PBEsol run on V2MoO8 [Cmm2, #35], +1% uniaxial strain along [001] finished: atomic volume = 13.0 Å³ per atom [expt.: unstrained V2MoO8 (Cmm2): volume = 13.18 Å³/atom (diffraction)]
MACE-MPA-0 (machine-learned potential) run on Ga5N3As2 [R3m, #160], at 5 GPa (remark: doubtful: it relaxed to a cell whose proportions differ from the given one's by over 8%) finished: atomic volume = 14.9 Å³ per atom
r2SCAN+SOC run on Ga3AlN3P [P3m1, #156] finished: atomic volume = 13.0 Å³ per atom
PET-OMat-S (machine-learned potential) run on Zn4SSeTe2 [Cm], -3% uniaxial strain along [010] finished: atomic volume = 25.3 Å³ per atom
r2SCAN run on K3CrMo2O6 [C2/m] (remark: not the ground state; doubtful: the cell isn't fully relaxed) finished: atomic volume = 12.6 Å³ per atom
r2SCAN run on ordered Ta0.4Nb0.6N [P-6m2, #187] finished: atomic volume = 10.8 Å³ per atom
PET-OMat-S (machine-learned potential) run on AuNi [Pm-3m, #221] finished: atomic volume = 14.2 Å³ per atom
SOGGA11 run on TaAs [I41md], +1% uniaxial strain along [001] finished: atomic volume = 18.0 Å³ per atom
PBEsol run on ordered Sn0.5Ge0.2Si0.3 [R3m, #160] finished: atomic volume = 27.6 Å³ per atom
PBEsol+D3(BJ) run on thortveitite-type lutetium pyrosilicate, +3% biaxial strain in the (100) plane finished: atomic volume = 12.7 Å³ per atom [expt.: unstrained Lu2Si2O7 (C2/m): volume = 12.51 Å³/atom (293 K, diffraction)]
PBEsol run on MgTiCuZn [F-43m, #216], +1% biaxial strain in the (110) plane finished: atomic volume = 15.0 Å³ per atom
r2SCAN run on Li3ClIBr [Cc, #9] finished: atomic volume = 25.8 Å³ per atom